Computed values

FeSi2 in Fm-3m was studied in HSEsol, where its calculated band gap equals 0.0 eV. Experiment gives FeSi2 (β, Cmce) a band gap of 0.86 eV (77 K, indirect, optical measurements). orthorhombic La2CuSbS5 in Ima2 was studied in GW (G0W0 from PBE), where its calculated band gap equals 2.4 eV. Experimentally, it has a band gap of 2.06 eV. Within SCAN, orthorhombic MgYNO in Pmc2_1 is found to have a calculated band gap of 1.9 eV. Within SCAN, trigonal Sc3Te2Se in P-3m1 (uniaxial [0001] strain of -3%) is found to have a calculated band gap of 0.0 eV. orthorhombic YNaSTe in Cmmm was studied in DD-r2SCANH, where its calculated band gap equals 2.3 eV. rhombohedral Mg2SeTe in R-3m (pressure: 4 GPa) was studied in AM05, where its calculated band gap equals 0.5 eV. trigonal HfZrSe2Te2 in P-3m1 ((0001) biaxial strain, ε = +0.5%) was studied in HSE12, where its calculated band gap equals 0.0 eV. tetragonal BaLaCa2Pt in P4/mmm (same cell size and shape as BaSrCa2Pt) was studied in PBEsol+SOC, where its calculated band gap equals 0.0 eV. tetragonal Cs2SrF4 in I4/mmm (pressure: 2 GPa) was studied in HSE06, where its calculated band gap equals 7.8 eV. monoclinic CdZn5STe4Se in Cm was studied in HSE06, where its calculated band gap equals 1.8 eV. trigonal CaZnOS (calcium zinc oxysulfide) in P3m1 was studied in r²SCAN, where its calculated band gap equals 3.3 eV. When CaZnOS (P63mc) is measured, the band gap is 4.27 eV (powder, diffuse reflectance). orthorhombic Si2N2O (disilicon dinitride oxide) in Cmc2_1 was studied in DD-r2SCANH, where its calculated band gap equals 8.2 eV. orthorhombic Ga5NP4 in Imm2 (same cell size and shape as Al5NP4) was studied in LDA, where its calculated band gap equals 0.2 eV. monoclinic Sr4BrCl7 in Pm was studied in HSE06, where its calculated band gap equals 6.4 eV. cubic CsRbV2N4 in F-43m (uniaxial [110] strain of +2%) was studied in LDA, where its calculated band gap equals 0.5 eV. Ba2Sr2ZnAu in P-4m2 was studied in HISS, where its calculated band gap equals 0.0 eV. Within LDA, tetragonal FeRu3Al4 in P4/mmm (same cell size and shape as FeNi3Al4) is found to have a calculated band gap of 0.0 eV. 2H-ScCuO2 in P63/mmc (-2% uniaxial strain along [0001]) was studied in DD-r2SCANH, where its calculated band gap equals 4.1 eV. Experiment gives unstrained ScCuO2 (phase not stated) an optical gap of 3.3 eV. Au3Cu in Pm-3m (+2% biaxial strain in the (110) plane) was studied in HISS, where its calculated band gap equals 0.0 eV. When unstrained Au3Cu (ordered L1_2, Pm-3m) is measured, the band gap is 0 eV (metallic, no gap). Within HISS+SOC, tetragonal NbRu2 in I4/mmm (same cell size and shape as MoRu2) is found to have a calculated band gap of 0.0 eV. monoclinic BaSrMgAs2 in Cm was studied in RS-DDH, where its calculated band gap equals 1.7 eV. monoclinic Al3InSnO8 in Cm was studied in PBEsol, where its calculated band gap equals 2.8 eV. Within LDA, SnGe2 in I41/amd is found to have a calculated band gap of 0.0 eV. orthorhombic Ba2Sc2AsP in Imma was studied in HSE03, where its calculated band gap equals 0.0 eV. Within HSE06, ZnSiSb2 in I-42d is found to have a calculated band gap of 1.2 eV. HfTiMo2N4 in P2/m was studied in HSE06, where its calculated band gap equals 0.0 eV. Within HISS+SOC, orthorhombic Ag2SiSeTe2 in Cmc2_1 is found to have a calculated band gap of 1.3 eV. rhombohedral WAl5 in R32 (uniaxial [1-100] strain of +2.4%) was studied in HSE06, where its calculated band gap equals 0.0 eV. tetragonal Cd2AsI in I-42d (pressure: 1 GPa) was studied in CAM-B3LYP, where its calculated band gap equals 3.8 eV. Within optB88-vdW, SnTiSe2Te2 in P2/m is found to have a calculated band gap of 0.0 eV. Within B3LYP, monoclinic MgZnCdSe3 in P2_1 is found to have a calculated band gap of 2.8 eV. Within r2SCAN+rVV10, Ba2ZrS2Se2 in I4/mmm is found to have a calculated band gap of 0.8 eV.